Formula  Space group  Case  Theory  Remark  Result  measured
Gd2CN2O2  P-3m1  +1.5% biaxial strain in the (0001) plane  DD-RSH-CAM  -  largest on-site spin moment 6.985 Bohr magnetons  -
KAlTe₂  C2/c  -  HSE06 hybrid DFT  -  atomic volume 38 Å³ per atom  -
hcp Cu  -  ε_biax = +1.5% in the (0001) plane  r2SCAN meta-GGA  -  lowest optical phonon frequency at Γ (imaginary shown as negative) 122.6 1/cm  -
CsAgCdS₂  I4̄m2  -  DFT (PBEsol)  -  polycrystalline transverse sound velocity 1.695 km/s; θD from elastic constants 191.5 K  -
CBrN  I4mm  -  rVV10  -  atomic volume 25 Å³ per atom  -
ScHfZr₆  P6̄m2  -  PET-OMat-S (machine-learned potential)  without LO-TO splitting  highest optical phonon frequency at Γ 199 1/cm  -
SrCF  C2/m  under biaxial strain of -4.5% in the (001) plane, other dimensions fixed  HSE06 hybrid DFT  -  theoretical smallest direct gap 5.103 eV; strain energy 34.37 meV per atom; avg. in-plane stress (+ = tension) -7.379 GPa  -
C₂Cl₄N₃P  Cmcm  pressure: 4 GPa  evGW0@PBEsol  -  theoretical smallest direct gap 5.713 eV  -
KAgO2  Pmmm  -3% biaxial strain in the (001) plane, other dimensions held  HSE12  -  theoretical band gap Eg 2.9 eV  -
Ba2Cu2BiAs  P-6m2  P-6m2 order with 50% unlike pairs  SOGGA  -  theoretical band gap Eg 0.0 eV  -
CuGeO₃  P2₁/c  ε_biax = +1.5% in the (001) plane  DFT (PBEsol)  -  atomic volume 10 Å³ per atom  unstrained CuGeO3 (Pmma): volume 11.98 Å³/atom (diffraction)
TiNb3CN3  R3m  -3% biaxial strain in the (10-10) plane  PET-MAD-S 1.6 (machine-learned potential)  -  strain energy 23.84 meV per atom; avg. in-plane stress (+ = tension) -12.33 GPa  -